DFT (r2SCAN) run on chalcopyrite MgSiP2 (I-42d) finished: V/N = 20.8 Å3/atom; vs observed: volume 20.65 Å³/atom (diffraction)
r²SCAN+D3(BJ)-ATM run on Li2H4O2BrI (Pmm2) finished: ΔHf = -1.36 eV per atom